AlICl6 (P21, monoclinic) by HSE06+D3(BJ) -> computed widest gap near the Fermi level 3.436 eV, computed gap between filled and empty levels 3.436 eV
K2LiHgF6 (Fm-3m, cubic) by DFT (LDA) -> formation energy -2.53 eV/atom
PdN2O6, neutral V_O (site 1 of 3) in a sheet, 36-atom cell by SCAN -> computed widest gap near the Fermi level 2.045 eV, computed gap between filled and empty levels 2.045 eV
Ba2Cu3O5 (Immm, orthorhombic) by MACE-MPA-0 (machine-learned potential) (remark: without LO-TO splitting) -> highest zone-center phonon frequency 477 cm-1
CoNiAs (F-43m, cubic) by PBEsol+DMFT -> computed band gap 0.00 eV
CsK4H5(110) surface (C2/m, monoclinic), 11.5 Å film by GAM -> ionization energy 3.32 eV
Ta2Al(001) surface (I41/amd, tetragonal), 19.4 Å film by DFT (r2SCAN) -> surface energy 2.25 J/m2
Mg5CdS6(010) surface (C2/m, monoclinic), 11.1 Å film by DFT (PBEsol) -> electron affinity 3.49 eV
niobium hemicarbide(11-20) surface (P-3m1, trigonal), 6.2 Å film by SevenNet-0 (machine-learned potential) -> surface energy 2.82 J/m2
MgIrP (P21/c), (010) surface, 7.7 Å film by r2SCAN+SOC (remark: doubtful: it includes the strain energy of another functional's geometry) -> surface energy 1.44 J/m2
CsGdSe2 (R-3m, rhombohedral) by DFT (PBEsol) -> lattice constant a 4.233 Å, lattice constant c 24.67 Å, density 5.832 g/cm³, mean distance to the nearest neighbour 3.055 Å, mean distance from Cs to its 6 nearest neighbours 3.542 Å
perovskite strontium ferrate(IV) by DFT (r2SCAN) -> density of states within about 0.4 eV of the Fermi level 0.166 states/eV per atom, spin polarisation near the Fermi level 9.66 %, largest spin moment on one atom 3.279 μB; vs experimental value: ordered moment = 2.96 μB (cubic perovskite, single crystal, for Fe, 2 K, single-crystal neutron diffraction)
CrAu6In (P4/mmm, tetragonal) by HSE12s (remark: not the ground state) -> density of states within about 0.4 eV of the Fermi level 0.284 states/eV per atom, spin polarisation near the Fermi level 5.79 %, largest spin moment on one atom 4.248 μB
Zr4Co7Ge6 (Im-3m, cubic), neutral Ge_Co (6-fold site), 34-atom cell, from the pure elements by DFT (LDA) (remark: doubtful: it includes the strain energy of another functional's geometry) -> formation energy 2.95 eV
SC16 gallium monoarsenide, Si_Ga, 1 in 32 by DFT (r2SCAN) -> computed gap between filled and empty levels 0.000 eV
TaFe4Au (F-43m, cubic), neutral V_Ta, 24-atom cell by DFT (r2SCAN) -> density of states within about 0.4 eV of the Fermi level 0.635 states/eV per atom, spin polarisation near the Fermi level -35.56 %, net spin moment of the cell 37.43 μB, largest spin moment on one atom 2.625 μB
YScZr6Cu4 (I4mm) by PET-OMat-S (machine-learned potential) -> transverse speed of sound in a polycrystal 2.373 km/s, elastic Debye temperature 291.6 K
LaW8C9 (R3m), close pair by HISS (remark: doubtful: it includes the strain energy of another functional's geometry) -> interaction energy of the pair (negative for attraction) -4.366 eV
Mg3Ru3Ga2B (P-62m) by DFT (r2SCAN) -> lattice constant a 6.801 Å, lattice constant c 3.115 Å
Pd3Se4 (R-3m, rhombohedral), Te_Se (site 1 of 2), 1 in 16 by TM (remark: doubtful: it includes the strain energy of another functional's geometry) -> substitution energy -0.09 eV
Rh2PtSn (P4/mmm, tetragonal), neutral V_Sn, 32-atom cell by MS-PBEl -> density of states within about 0.4 eV of the Fermi level 0.838 states/eV per atom
Fe2PdAl2B2(100) surface (Cmmm, orthorhombic), 5.8 Å film by DFT (PBEsol) -> surface energy 2.67 J/m2
aluminum orthoniobate (I41md, tetragonal), Ge_Al, 1 in 6 by DFT (r2SCAN) -> net spin moment of the cell 1 μB, largest spin moment on one atom 0.364 μB
Ti4Ag3(110) surface (I4/mmm, tetragonal), 6.1 Å film by DFT (r2SCAN) -> surface energy 1.89 J/m2
TiV2NbO8 (Pm), F substituting for O (site 4 of 8), 1 in 16 by DFT (PBEsol) -> density of states within about 0.4 eV of the Fermi level 0.410 states/eV per atom, spin polarisation near the Fermi level 43.25 %, net spin moment of the cell 6.404 μB, largest spin moment on one atom 1.265 μB
YSc2Zn (P4/mmm), neutral Y-on-Zn antisite, 32-atom cell, from the pure elements by r2SCAN+SOC (remark: doubtful: it includes the strain energy of another functional's geometry) -> formation energy 1.86 eV
V3MoO6 (R3, rhombohedral), N_O (site 2 of 2), 1 in 24 by DFT (r2SCAN) (remark: doubtful) -> density of states within about 0.4 eV of the Fermi level 0.410 states/eV per atom, spin polarisation near the Fermi level 69.44 %, net spin moment of the cell 13 μB, largest spin moment on one atom 1.583 μB
Sc2VFeO6 (P21/c, monoclinic) by GAM -> net magnetic moment 0.62 μB/atom
Hf4SiP(101) surface (P4/mcc, tetragonal), 4.0 Å film by hybrid DFT (HSE06) -> computed band gap 0.00 eV
Rb2Tl3AgO2S (Pmm2, orthorhombic) by LAK (remark: doubtful: it includes the strain energy of another functional's geometry) -> formation energy -0.73 eV/atom
Y3Ru2Au (P4/mmm, tetragonal), Cd_Au, 1 in 4 by DFT (r2SCAN) -> substitution energy 1.13 eV
PdAu2Cu4Sn5 (P3m1, trigonal) by DFT (r2SCAN) -> lattice constant a 4.168 Å, lattice constant c 15.44 Å